First-principles data

When tetragonal Zr4Ru (I4/m) is calculated with r²SCAN, the minimum eigenvalue of the electron-phonon resistivity tensor ρe-ph at 300 K is 40.11 μΩ-cm. We ran AMSET without the carriers' screening of phonons (r²SCAN's bands fitted to HSE06's, with spin-orbit coupling) on monoclinic zinc tungstate (P2/c) and found that its AMSET-calculated electron mobility μe at 900 K is 1 cm² V⁻¹ s⁻¹, its peak n-type thermoelectric power factor S²σ at 900 K from AMSET is 1.9 μW/(cm K²), its n-type Seebeck coefficient S (10¹⁹ cm⁻³, 900 K, AMSET) is -489 μV K⁻¹, its peak n-type ZT at 900 K with an assumed lattice thermal conductivity is 0.16, its AMSET-calculated n-type mobility at 900 K along the axis with the second-highest mobility is 1 cm² V⁻¹ s⁻¹ and its 1/τ_POP (electrons, pure crystal, 900 K) is 794.2 per ps. When orthorhombic KBa3Bi4O12 (Pmm2) is calculated with r²SCAN+rVV10, the formation enthalpy is -1.9 eV/atom. Experimentally, LiAsO3 (R-3) has a volume of 9.48 Å³/atom (diffraction). We ran HSE06+D3 on ilmenite-type lithium metaarsenate and found that its atomic volume is 9 A^3/atom. We ran r²SCAN+rVV10 on TlRhTe2 (R-3m) and found that its net spin moment is 0.0 Bohr magnetons per atom. When tetragonal FeVSbO6 (P4_2nm) is calculated with r²SCAN+U, the density is 5.63 g cm⁻³ and the energy above the convex hull of competing phases is -3 meV/atom. We ran r²SCAN on B2 OsAl and found that its atomic volume is 13 A^3/atom. When monoclinic Zn2TeO5 (C2/c) is calculated with r²SCAN, the shear elastic modulus is 46 GPa and the Young's modulus E is 125 GPa. When Sr3Al2As4 (Pnma) is calculated with r²SCAN, on the structure from HSEsol, the ion-clamped dielectric constant from the r2SCAN meta-GGA is 8.17. We ran r²SCAN+rVV10 on the (10-2) facet of triclinic HgC4F6 (P-1) and found that its surface energy is 0.2 J m-2. When trigonal Bi4SiTe7 (P-3m1) is calculated with r²SCAN+D4, the net spin moment is 0.0 Bohr magnetons per atom. When monoclinic YPtF7 (P2_1) is calculated with r²SCAN0, the formation enthalpy is -2.9 eV/atom. When orthorhombic Y2B3 (Cmcm) is calculated with r²SCAN, the transport spin polarization (negative if minority spins dominate) is 0.00 %, the smallest unscreened plasma frequency for any polarisation direction is 2.25 eV, the largest principal plasma frequency is 4.58 eV, the resistivity–MFP product is 20.5 10⁻¹⁶ Ω m², the ρ0λ along the optimal transport axis is 11.4 10⁻¹⁶ Ω m² and the ρ × λ (worst-case axis) is 43.6 10⁻¹⁶ Ω m². When rhombohedral CsHoTe2 (R-3m) is calculated with r²SCAN+rVV10, the atomic volume is 38 A^3/atom. When orthorhombic La4HgTe3 (Cmmm) is calculated with r²SCAN, the λ⟨ω²⟩ (r2SCAN) is 22 meV² and the logarithmic average phonon frequency ω_log in r2SCAN is 8.7 meV. When SrBi2Nb2O9 (Cmc21) is measured, the volume is 13.53 Å³/atom (diffraction). When orthorhombic strontium bismuth niobate (Cmc2_1) is calculated with HSEsol, the atomic volume is 13 A^3/atom. When Ag2HgSiSe2S2 (Pmn21) is calculated with r²SCAN, the atomic volume is 24 A^3/atom. When orthorhombic Al5Sb3Te3 (Pmm2) is calculated with r²SCAN (remark: without LO-TO splitting), the highest-frequency Γ mode without LO–TO splitting is 360 cm⁻¹. When double perovskite LiLa2TaO6 is calculated with PBE0, the calculated smallest valence-to-conduction band separation at the same k-point is 6.42 eV, the density is 7.20 g cm⁻³ and the energy above the convex hull of competing phases is 9 meV/atom. We ran HSE on orthorhombic Si2Se (Cmcm) and found that its smallest HSE06 direct gap between the first and second conduction bands near the band edge (up to 5 eV) is 0.66 eV. We ran G₀W₀@r²SCAN, with spin-orbit coupling where it matters, at 300 K on tetragonal Ba3In2O6 (I4/mmm) and found that its m*_DOS (electrons, G0W0) is 0.37 mₑ. When trigonal Mo2Te3Se (P3m1) is calculated with r²SCAN+rVV10, the formation enthalpy is -0.4 eV/atom. In experiments on In0.5Ga1.5O3 (alloy, monoclinic beta-Ga2O3 type (dominant), C2/m), the band gap is 4.55 eV (film). When InGa3O6 (Cm) is calculated with r²SCANh, the calculated energy band gap is 3.2 eV. We ran r²SCANh on monoclinic HgSc2O4 (C2/m) and found that its net spin moment is 0.0 Bohr magnetons per atom. When monoclinic RuNbO4 (C2/m) is calculated with r²SCAN, the atomic volume is 11 A^3/atom. When the (100) facet of monoclinic Mg2Ge2AsP3 (C2) is calculated with r²SCAN, the surface energy is 0.9 J m-2. When rhombohedral perovskite lanthanum gallate is calculated with r²SCAN with independent particles and HSE06's gap, at long wavelengths, the independent-particle birefringence Δn in the long-wavelength limit is 0.046 and the independent-particle refractive index in the long-wavelength limit is 2.07. We ran r²SCAN+U on monoclinic CaV4O6 (C2/c) and found that its atomic volume is 10 A^3/atom. We ran r²SCAN on K4Ta3NbO12 (R-3m) and found that its atomic volume is 13 A^3/atom. We ran r²SCAN on the (111) facet of cubic Y4PtAl (F-43m) and found that its surface energy is 1.2 J m-2. When tetragonal Ba3Hf2O7 (I4/mmm) is calculated with Boltzmann equation in r²SCAN, the off-diagonal share of the lattice thermal conductivity at 300 K from r2SCAN Boltzmann transport is 9.00 %, the highest-to-lowest directional ratio of lattice thermal conductivity κl at 300 K obtained by solving the BTE with r2SCAN force constants is 1.90, the lattice thermal conductivity along the least conductive direction at 300 K (r2SCAN) is 2.70 W/m-K, the r2SCAN BTE mode-averaged phonon linewidth normalized by frequency at 300 K is 2.79 % and the average lattice thermal conductivity at 300 K from the Boltzmann transport equation with r2SCAN is 4.31 W/m-K. As measured, SnO (P4/nmm) has a smallest direct gap of 2.5 eV and a density of 6.3 g/cm³. When romarchite (tin monoxide) is calculated with r²SCAN0, the calculated smallest valence-to-conduction band separation at the same k-point is 3.65 eV and the density is 6.32 g cm⁻³.